## sphalerite-type CdSe, under biaxial strain of +0.8% in the (001) plane
DFT-PBEsol results
lowest optical phonon frequency at Γ (imaginary shown as negative): 165.2 1/cm
lattice thermal conductivity at 300 K, averaged over x, y and z: 8.992 W/(m K)
lattice contribution to the thermal conductivity normal to the c axis at 300 K: 8.905 W/(m K)
κ_L,c(300 K): 9.166 W/(m K)
average lattice thermal conductivity of the isotopically pure crystal at 300 K: 9.291 W/(m K)
expt.: CdSe (hexagonal, P63mc): thermal conductivity 6.9 W/(m K) (single crystal, along c, undoped); unstrained CdSe (P63mc): thermal conductivity 7.2 W/(m K) (polycrystal, 295 K, less the electrons' part, laser flash); unstrained CdSe (hexagonal, point group 6mm, P63mc): thermal conductivity 6.2 W/(m K) (single crystal, in the basal plane, 293 K)

## Ag₃Pd (Pm3̄m)
DFT-PBEsol results
longitudinal wave velocity of the polycrystalline aggregate: 4.136 km s⁻¹
transverse acoustic velocity v_T in polycrystalline form: 1.893 km s⁻¹
θ_D from elastic constants: 251.9 K

## Cs₂AgSbCl₆ double perovskite (Fm3̄m)
CHGNet 0.3.0 (machine-learned potential) results
volume per atom: 32 A^3/atom
expt.: volume 30.32 Å³/atom (213 K, diffraction)

## RuIr (P4/mmm), using the NbIr cell parameters
DFT-PBEsol results
bulk modulus B_0: 180 GPa

## Sn (Fm-3m)
DFT-PBEsol results
density of electronic states g(E) within roughly 0.2 eV on either side of the Fermi level: 0.530 states/eV per atom
average band velocity magnitude at E_F: 15.04 10⁵ m/s
isotropically averaged Drude plasma energy: 11.15 eV
directionally averaged resistivity–mean free path product: 6.208 10⁻¹⁶ Ω m²
energy referenced to the white-tin (A5) structure: 33.82 meV/atom

## 3C-SiC (F-43m), -1% uniaxial strain along [110]
WC results
effective mass of electrons: 0.29 m_0
expt.: unstrained SiC (3C, F-43m): electron mass 0.32 m_e (conductivity)

## TiTaCN (P4/mmm)
DFT (r2SCAN) results
density of electronic states g(E) within roughly 0.2 eV on either side of the Fermi level: 0.334 states/eV per atom
average band velocity magnitude at E_F: 8.215 10⁵ m/s
polycrystalline shear modulus in the Voigt-Reuss-Hill approximation: 206.3 GPa
Hill Young's modulus E_H: 508.5 GPa
elastic modulus C11: 568.7 GPa
elastic modulus C12: 232.9 GPa

## Cu3OI (Pm-3m)
MACE-MPA-0 (machine-learned potential) results
remark: without LO-TO splitting
highest phonon wavenumber at q = 0 (without LO–TO splitting): 152 1/cm

## half-Heusler TiCoSb (F-43m), +2.4% biaxial strain in the (001) plane
DFT (LDA) results
remark: doubtful
effective mass of electrons: 2.40 m_0

## rutile-type IrO₂, P = 9 GPa
DFT-PBEsol results
ΔV/V: -2.837 %

## PbTa₂O₆ (P3̄1m)
HSE06@PBE results
calculated lowest direct band-gap energy E_dir: 4.479 eV

## fcc VH₂, under biaxial strain of -1.5% in the (001) plane
DFT (r2SCAN) results
density of electronic states g(E) within roughly 0.2 eV on either side of the Fermi level: 0.452 states/eV per atom
average band velocity magnitude at E_F: 3.581 10⁵ m/s
isotropically averaged Drude plasma energy: 5.213 eV
Drude plasma frequency for light polarized in the basal plane: 5.100 eV
free-carrier plasma energy in the c direction: 5.431 eV
directionally averaged resistivity–mean free path product: 7.027 10⁻¹⁶ Ω m²